DFT results

[r2SCAN] manganese boride Mn2B (space group I4/mcm, No. 140), ε_biax = -1.5% in the (001) plane: lattice parameter a = 4.947 angstrom, unit-cell edge length c = 4.127 angstrom, density ρ = 7.938 g/cm³, mean nearest-neighbor separation = 2.105 angstrom, smallest first-neighbour distance of manganese = 2.125 angstrom, maximum first-shell bond length around manganese = 2.628 angstrom [experiment: unstrained Mn2B (CuAl2 type, I4/mcm): a = 5.148, c = 4.208 Å (X-ray diffraction), density 7.19 g/cm³ (X-ray density, X-ray diffraction)]
[PBEsol] AgHfBi2Te4 (space group P2/m), at 2 GPa: lattice parameter a = 6.993 angstrom, b-axis lattice constant = 4.691 angstrom, density ρ = 9.123 g/cm³, mean nearest-neighbor separation = 2.936 angstrom, mean Hf-site bond distance (CN = 6) = 2.920 angstrom
[r2SCAN] Al8SiCN4S2 (space group Amm2), -4.5% uniaxial strain along [100]: lattice parameter a = 6.522 angstrom, b-axis lattice constant = 6.790 angstrom, unit-cell edge length c = 9.766 angstrom, density ρ = 2.888 g/cm³, mean nearest-neighbor separation = 1.996 angstrom, smallest first-neighbour distance of silicon = 2.270 angstrom
[HSE06+D3] C2H5NO2 (space group P3_1, No. 144), under 4 GPa pressure: lattice parameter a = 6.689 angstrom, unit-cell edge length c = 5.341 angstrom, density ρ = 1.807 g/cm³, mean nearest-neighbor separation = 1.116 angstrom, shortest interatomic distance involving H = 1.032 angstrom [experiment: C2H5NO2 (P32) at ambient pressure: a = 7.017, c = 5.485 Å (173 K, diffraction)]
[rVV10] C22H18O2 (space group P-1, No. 2), under 4 GPa pressure: lattice parameter a = 7.776 angstrom, b-axis lattice constant = 9.003 angstrom, unit-cell edge length c = 9.661 angstrom, density ρ = 1.627 g/cm³, mean nearest-neighbor separation = 1.144 angstrom, smallest first-neighbour distance of carbon = 1.080 angstrom [experiment: C22H18O2 (P-1): a = 8.128, b = 9.465, c = 10.758 Å (single crystal, 100 K, single-crystal X-ray diffraction, on the paper's own axes)]
[r2SCAN] Ag2Sn2SiGeSe8 (space group C2, No. 5): lattice parameter a = 8.866 angstrom, b-axis lattice constant = 10.54 angstrom, unit-cell edge length c = 8.840 angstrom, density ρ = 4.768 g/cm³, mean nearest-neighbor separation = 2.427 angstrom, lattice angle β of the conventional cell = 90.11 deg
[HSE06] SrAg2SnS3Se (space group P1, No. 1), under uniaxial strain of +0.75% in the [010] direction: lattice parameter a = 6.362 angstrom, b-axis lattice constant = 6.463 angstrom, unit-cell edge length c = 6.396 angstrom, density ρ = 4.913 g/cm³, mean nearest-neighbor separation = 2.524 angstrom, smallest first-neighbour distance of strontium = 3.149 angstrom
[r2SCAN+rVV10] Cr2OTeCl2 (space group Pmmn, No. 59), under 1 GPa pressure: lattice parameter a = 3.179 angstrom, b-axis lattice constant = 5.331 angstrom, unit-cell edge length c = 13.98 angstrom, density ρ = 4.465 g/cm³, mean nearest-neighbor separation = 2.264 angstrom